Calculated properties

Formula, Symmetry, Case, Functional, Bulk modulus [GPa], experimental value
CCaNi3, Pm-3m, -, MACE-MPA-0 (machine-learned potential), 148, -
As2FeV, Pmn2_1, -, MACE-MPA-0 (machine-learned potential), 117, -
Mg3Bi2 (trimagnesium dibismuthide), P-3m1, on the lattice of Mg3Sb2, GGA-PBE, 52, "unstrained Mg3Bi2 (trigonal CaAl2Si2-type, P-3m1): bulk modulus = 37 GPa (300 K, equation of state fit to powder XRD)"
beta′-AgMg, -, -, PW91, 65, bulk modulus = 66 GPa
GdIr4Mg, F-43m, -, PET-OMat-S (machine-learned potential), 195, -
SrTe2, I4/mcm, -, GGA-PBEsol, 37, -
ordered Mg0.5Zn0.5S0.75Se0.25, P3m1, on the lattice of Cd2Zn2S3Se, SevenNet-l3i5 (machine-learned potential), 44, -
LaPd2As2, P4/mmm, -, PET-OMat-S (machine-learned potential), 91, -
ordered Ga0.5In0.5N, P4/mmm, -, GGA-PBEsol, 189, -
ordered Sn0.375Ge0.625, P-43m, -, GGA-PBEsol, 56, -
BP (boron monophosphide), P6_3/mmc, -, DFT-LDA, 76, "BP (F-43m): bulk modulus = 175 GPa (polycrystal, 298 K)"
ordered Mg0.75Cd0.25, Pm-3m, -, r²SCAN+rVV10, 45, -